According to GGA-PBEsol, Li2NiAlO4 [C2/m] (+3% biaxial strain in the (001) plane, other dimensions held) has a density of states within about 0.2 eV of the Fermi level of 0.198 states/eV per atom, a spin polarisation near the Fermi level of 99.84 %, a largest spin moment on one atom of 0.735 μB, an energy relative to the unstrained cell of 12.84 meV/atom and a mean in-plane stress, positive in tension of 8.454 GPa.

According to PW91, MnRh3B2C2 [P-6m2] (+2.4% uniaxial strain parallel to [0001]) has a density of states within about 0.2 eV of the Fermi level of 0.289 states/eV per atom.

According to GGA-PBEsol, ZrSiO4 [P2_1/m] (remark: doubtful) has a mean electron effective mass of 1.12 electron masses.

At the LDA level, ordered Ge0.1Si0.9 [Cm] (-2% uniaxial strain parallel to [010]) shows a calculated smallest direct gap of 0.771 eV.

At the HSE06 level, cubic PbHfO3 (initial space group: Pm-3m) shows a calculated smallest direct gap of 3.544 eV. As measured, PbHfO3 (perovskite, Pbam) has a band gap of 3.4 eV (optical measurement).

At the HSE06 level, SbFeO3 [R3m] shows a net magnetic moment of 0.00 μB per atom.

At the r²SCAN level, Si2GeSn [R3m] (+1.6% uniaxial strain along [1-100]) shows an energy relative to the unstrained cell of 2.307 meV/atom and a uniaxial stress, positive in tension of 1.926 GPa.

According to GGA-PBE, Be2Hf2AlSb [P-6m2] (+1.6% biaxial strain in the (0001) plane) has a density of states within about 0.2 eV of the Fermi level of 0.207 states/eV per atom.